Calculated properties

CaMgSi2O6 diopside, crystal structure from r2SCAN with D4 dispersion
functional: r2SCAN
remark: of the electrons alone, at long wavelengths
index of refraction (n): 1.69
birefringence Δn: 0.0372
expt.: refractive index = 1.695 (powder, white light), size of the birefringence = 0.029 (diopside, single crystal, natural gem mineral)

Na2SO3 in P-3
functional: HSE06
calculated min. direct gap: 6.72 eV

Gd1 O3 Sc1 in No. 62
functional: PBEsol
total (electronic + ionic) dielectric constant: 28.3
expt.: static permittivity = 23.8 (capacitance at room temperature)

Ag2 O2 Pd1 in No. 71
functional: optB88-vdW
E_form: -0.33 eV per atom

W5Si3-type Cr5Si3
functional: MS2
lattice parameter along the a axis: 9.105 angstrom
unit cell dimension c: 4.627 angstrom
expt.: a = 9.188, c = 4.65 Å (T1 tetragonal)

MnIrSn in F-43m
functional: BLYP
cell volume per atom: 20.3 A^3/atom
expt.: volume = 19.69 Å³/atom (diffraction)

GaV4S8 in F-43m
functional: HSEsol
E_form: -1.22 eV per atom

Ag2MoO4 in Fd-3m
functional: vdW-DF-cx
calculated E_gap: 1.89 eV
expt.: optical gap = 3.38 eV (the highest of five samples, the lowest being 3.30 eV, at an unstated temperature, by diffuse reflectance, on a powder)